compound	space group	system	functional	remark	result	experimental value
orthorhombic ZrSnSe4	No. 74	neutral Va_Se defect (next to 2 Sn and 1 Zr), 24-atom cell, from the pure elements	PET-OMat-S (machine-learned potential)	-	E_f 0.7 eV	-
ZB GaAs	-	-	DFT-r2SCAN	-	cell length a 5.667 Å; theoretical density 5.279 g/cc; average distance from each atom to its closest neighbor 2.454 Å; avg. distance from As to its 4 NNs 2.454 Å	a = 5.65 Å (zincblende, 298 K), density 5.31 g/cm³ (cubic, 298 K)
MnCoB	Fmmm	-	DFT-r2SCAN	-	computed energy band gap 0.0 eV	-
tetragonal Nb2CrFe(110) slab	No. 123	4.3 Å film	DFT-PBEsol	-	magnetic moment 0.4 μB per atom	-
D019 NbCo3(0001) slab	-	8.3 Å film	RPBE	doubtful: it includes the strain energy of another functional's geometry	surface energy per unit area 2.4 J/m2	-
α-SnSe	No. 62	freestanding sheet, 4 layers	rev-vdW-DF2	-	computed energy band gap 0.7 eV	SnSe (alpha phase monolayer, staggered black-phosphorus type, Pnma): band gap 2.12 eV (monolayer, film, 4.2 K, scanning tunneling spectroscopy)
SrCaPCl	P4/mmm	(110) surface, 12.1 Å film	DFT-r2SCAN	-	surface energy per unit area 0.3 J/m2	-
monoclinic ordered PbSe0.6Te0.4(100) slab	No. 12	12.9 Å film	revPBE	doubtful: it includes the strain energy of another functional's geometry	surface energy per unit area 0.3 J/m2	-
orthorhombic PtPdGeSi	No. 31	-	DFT-PBEsol	-	mean atomic volume 15 Å³ per atom	-
FeB-type TiSi(010) slab	No. 62	3.6 Å film	DFT (LDA)	-	density of states N(E) averaged over approximately EF ± 0.2 eV 0.901 states/eV per atom	-
rhombohedral CdCl2	No. 166	freestanding sheet, 4 layers	PET-OMat-S+D3(BJ) (machine-learned potential)	-	cleavage energy Ecl 0.2 J/m2	-
NbMoS4	Cm	sheet, 1 layer	DFT-PBE	doubtful: it includes the strain energy of another functional's geometry	ΔEf -1.0 eV/atom	-
CdI2-type TiTe2	-	freestanding sheet, 2 layers	PBE+D3(BJ)	-	average distance from each atom to its closest neighbor 2.749 Å; height difference Δz between the highest and lowest atoms 9.975 Å; average layer spacing d_avg 6.455 Å	-
Sn3PbS4	Pm-3m	-	vdW-DF2	-	ΔEf -0.7 eV/atom	-
orthorhombic Mo2C(001) slab	-	10.4 Å film	DFT-PBEsol	-	density of states N(E) averaged over approximately EF ± 0.2 eV 0.719 states/eV per atom	-
rhombohedral ordered Mg0.5Zn0.5O	No. 166	neutral Mg_Zn defect, 28-atom cell, from the pure elements	PW91	doubtful: it includes the strain energy of another functional's geometry	E_f -2.9 eV	-